Computed values

We ran PET-OMat-S (machine-learned potential) on ordered Sc₀.₅In₀.₂₅Ga₀.₂₅N in #11 (-2.4% biaxial strain in the (001) plane) and found that its strain energy per atom is 17.95 meV atom⁻¹ and its mean biaxial stress (tension positive) is -10.88 GPa.
When GeZrO4 in P-4m2 is calculated with PBE, the mass density is 5.719 g/cc, the average nearest-neighbor distance is 1.960 Å, the cell length a is 3.465 Å, the unit-cell edge length c is 5.512 Å and the average distance from the Ge site to its 4 nearest neighbors is 1.930 Å.
We ran LDA on TiAl (titanium aluminide) in #123 (on the lattice of MnAl) and found that its C13 is 241.6 GPa, its C33 is 311.5 GPa and its C44 is 221.5 GPa.
We ran RPBE on AgAl₅Te₈ in #216 and found that its formation energy per atom is -0.38 eV per atom.
When B20 ruthenium monosilicide is calculated with revPBE, the V/N is 13.4 Å³ per atom.
We ran EAM (force field) on CoPd in C2/m and found that its V/N is 13.2 Å³ per atom.
When KMgBi in #129 is calculated with PBE+D3 (remark: without LO-TO splitting), the highest optical phonon frequency at Γ is 260 cm⁻¹.
When Sn₃S₄Se₂ in #8 is calculated with HSE06+D3(BJ) (remark: doubtful: it includes the strain energy of another functional's geometry), the relative energy taking the C2/m atomic ordering with 39% unlike-species pairs as zero is 0.756 meV atom⁻¹.
We ran MACE-MPA-0 (machine-learned potential) on MgBi₂SnO₆ in #146 and found that its bulk modulus K is 86 GPa.
When MgSiO₃ (magnesium metasilicate) in #12 (+1.5% uniaxial strain along [010]) is calculated with rigid-ion Morse (force field), the lowest optical phonon frequency at Γ (imaginary shown as negative) is 154.9 cm⁻¹.
We ran PET-OMat-S (machine-learned potential) on K3VBi2O9 in P4/mmm and found that its V/N is 14.5 Å³ per atom.
We ran MACE-MPA-0 (machine-learned potential) on ZrNbN2 in P4/mmm (+3.6% biaxial strain in the (001) plane) (remark: without LO-TO splitting) and found that its highest optical phonon frequency at Γ is 419 cm⁻¹.
We ran mBJ on Sr₂GaTaO₆ (strontium gallium tantalate) in #87 and found that its effective mass of electrons is 1.68 mₑ.
We ran LDA+SOC on Sn3SSeTe in P3m1 and found that its theoretical band-gap energy is 0.19 eV.
We ran PW91 on Al₂Sc₅N₇ in #119 and found that its effective mass of electrons is 1.04 mₑ.
We ran PBE on ordered In₀.₂₅Ga₀.₇₅N in #6 and found that its cell length a is 5.382 Å, its lattice parameter b is 3.299 Å, its unit-cell edge length c is 5.751 Å, its mass density is 6.178 g/cc, its average nearest-neighbor distance is 1.985 Å and its ∠(a, c) of the conventional cell is 90.09 °.
When Ba₂PbTiO₆ in #225 (at 5 GPa) is calculated with r2SCAN, the cell length a is 8.193 Å, the mass density is 7.558 g/cc, the average nearest-neighbor distance is 2.162 Å and the average distance from the Pb site to its 6 nearest neighbors is 2.142 Å.
We ran PBE on ordered Ba₀.₅Sr₀.₅VS₃ in #187 and found that its formation energy per atom is -1.31 eV per atom.
When MnCoPI in P3m1 is calculated with PBE, the formation energy per atom is -0.06 eV per atom.
When ZnAuGaO₄ in #160 is calculated with PBEsol, the cell length a is 3.383 Å, the unit-cell edge length c is 24.89 Å, the mass density is 7.998 g/cc and the average nearest-neighbor distance is 1.999 Å.
When Mo₂TiN₃ in #164 (at 1.5 GPa) is calculated with PBEsol, the V/N is 9.6 Å³ per atom.
When hP12-tungsten diboride is calculated with LDA, the DOS within ~0.4 eV of E_F is 0.279 states/eV per atom.
We ran LDA on CSi₂ in #156 and found that its DOS within ~0.4 eV of E_F is 0.204 states/eV per atom.
We ran r2SCAN on SnZnSeTe in #160 and found that its theoretical direct band gap is 0.381 eV.
When BaSr₂Ru₃O₉ in #123 (+1.6% biaxial strain in the (100) plane, other dimensions held) is calculated with PBEsol, the total magnetic moment per atom is 0.35 Bohr magnetons per atom.
We ran PET-OMAD-S (machine-learned potential) on Cu₃Te₂ in #99 and found that its V/N is 18.8 Å³ per atom.
We ran optB88-vdW on Bi₄Ti₃O₁₂ (bismuth titanate) in #12 and found that its theoretical direct band gap is 2.376 eV.
We ran LDA on SbNbAs₂Cl₂ in #187 and found that its DOS within ~0.2 eV of E_F is 0.544 states/eV per atom.
We ran r2SCAN on Cu2ZnSnS4 in Pmn21 and found that its formation energy per atom is -0.58 eV per atom. When Cu2ZnSnS4 (I-4) is measured, the formation enthalpy is -468 kJ/mol, or -0.606 eV per atom (at 298 K, by reaction calorimetry from simple sulphides).
We ran optB88-vdW on PbSn₄Se₅ in #139 (-0.8% biaxial strain in the (001) plane) and found that its strain energy per atom is 1.442 meV atom⁻¹ and its mean biaxial stress (tension positive) is -1.052 GPa.
We ran PBE on Ti2CuAl in Cmmm (+3.6% uniaxial strain along [100]) and found that its V/N is 15.5 Å³ per atom.
We ran PBE on an atomically thin sheet of Hf₂ZrS₆ (+0.75% biaxial strain in its plane) and found that its hole effective mass (harmonic mean over directions) is 0.261 mₑ.